Computed values

## LiC (Immm), biaxial ε<sub>∥</sub> = +0.8%, (001) plane
DFT (PBEsol) results
lattice parameter a: 3.601 Å
unit-cell parameter b: 4.844 Å
c-axis length: 5.289 Å
ρ: 1.365 g/cm^3
average nearest-neighbor distance ⟨d<sub>NN</sub>⟩: 1.726 Å
shortest C–neighbor distance in the first coordination shell: 1.260 Å
experimental value: LiC (Immm): a = 3.652, b = 4.831, c = 5.434 Å (diffraction, on the paper's own axes); unstrained LiC (orthorhombic, Immm): density = 1.31 g/cm³ (X-ray)

## AlMo (Cmmm)
r2SCAN meta-GGA results
D(E) averaged from about 0.2 eV below to about 0.2 eV above E<sub>F</sub>: 0.521 states/eV per atom
mean magnitude of the group velocity on the Fermi surface: 6.632 10⁵ m/s
Drude plasma energy ħω_p averaged over directions: 7.104 eV
mean ρ<sub>0</sub> × λ over crystal directions: 7.593 10⁻¹⁶ Ω m²

## AlH3 (R-3c), at 5 GPa
GLLB-SC results
electron band mass: 0.39 m_e

## B2 RhAl (Pm-3m)
r2SCAN meta-GGA results
atomic volume: 13 Å³ per atom

## InMgBi (P4/nmm)
DFT (PBE) results
calculated band gap E<sub>g</sub>: 0.0 eV

## Mg2SiO4 (Fd-3m), +2.4% uniaxial strain along [001]
PET-OMAD-S (machine-learned potential) results
strain energy per atom: 4.096 meV per atom
axial stress under uniaxial loading (tensile positive): 5.720 GPa

## altaite (PbTe)
DFT-LDA results
K<sub>0</sub>: 49 GPa
experimental value: bulk modulus = 39.8 GPa

## Nb2AlC MAX phase (P63/mmc)
AM05 results
D(E) averaged from about 0.2 eV below to about 0.2 eV above E<sub>F</sub>: 0.395 states/eV per atom